{"compound": "YInN2", "space_group": "R-3m", "system": "on the lattice of ScInN2", "method": "WC", "computed smallest direct gap [eV]": 2.747}
{"compound": "chromium ruthenium oxide CrRuO3", "space_group": "No. 161", "method": "vdW-DF-cx", "remark": "not the ground state; doubtful: the gap is so narrow that the bands may be crossed or inverted", "computed smallest direct gap [eV]": 0.188}
{"compound": "hafnium titanium sulfide HfTiS4", "space_group": "No. 156", "method": "HSE06", "computed smallest direct gap [eV]": 1.303}
{"compound": "GeSi3", "space_group": "No. 8", "system": "[100] axis strained uniaxially by +1%", "method": "LDA", "computed smallest direct gap [eV]": 0.584}
{"compound": "Mo2S2SeTe", "system": "sheet", "method": "HSE06", "computed smallest direct gap [eV]": 1.903}
{"compound": "cesium gold sulfide Cs4Au6S5", "space_group": "No. 157", "method": "PBEsol", "computed smallest direct gap [eV]": 2.267}
{"compound": "lead titanium hafnium oxide Pb2TiHfO6", "space_group": "No. 123", "method": "PBEsol", "computed smallest direct gap [eV]": 1.625}
{"compound": "beta-silicon nitride", "system": "initial space group P63/m", "lab value": "Si3N4 (c (cubic), Fd-3m): band gap 4.8 eV", "method": "SCAN", "computed smallest direct gap [eV]": 5.199}
{"compound": "AlB3N4", "space_group": "No. 44", "system": "at p = 2 GPa", "method": "HSE06@PBE", "computed smallest direct gap [eV]": 4.003}
{"compound": "lutetium gallium oxide LuGaO3", "space_group": "No. 194", "method": "PW91", "computed smallest direct gap [eV]": 2.848}
{"compound": "indium phosphide (InP)", "system": "[110]–[001] shear strain: +1.2%", "lab value": "unstrained InP (sphalerite, F-43m): band gap 1.35 eV (at Γ)", "method": "HSE03", "computed smallest direct gap [eV]": 1.275}
{"compound": "cesium rubidium zirconium chloride CsRbZrCl6", "space_group": "No. 216", "method": "PBEsol", "computed smallest direct gap [eV]": 3.609}
{"compound": "zincblende gallium nitride", "system": "(110) in-plane biaxial strain of -2.4%", "lab value": "unstrained GaN (zincblende, F-43m): band gap 3.3 eV (direct)", "method": "HSE06@PBE", "computed smallest direct gap [eV]": 3.156}
{"compound": "K2NiF4-type strontium orthostannate", "space_group": "No. 139", "system": "(001) in-plane biaxial strain of +1%", "lab value": "unstrained Sr2SnO4 (Cmce): optical gap 4.6 eV (roughly, at an unstated temperature, by optical absorption)", "method": "HSE06@PBE", "computed smallest direct gap [eV]": 4.798}
{"compound": "Mg3ZnO4", "space_group": "P4/mmm", "system": "-4.5% uniaxial strain along [001], other dimensions held", "method": "PBE", "computed smallest direct gap [eV]": 4.425}
{"compound": "SnSiO4", "space_group": "No. 109", "method": "PBE", "computed smallest direct gap [eV]": 2.268}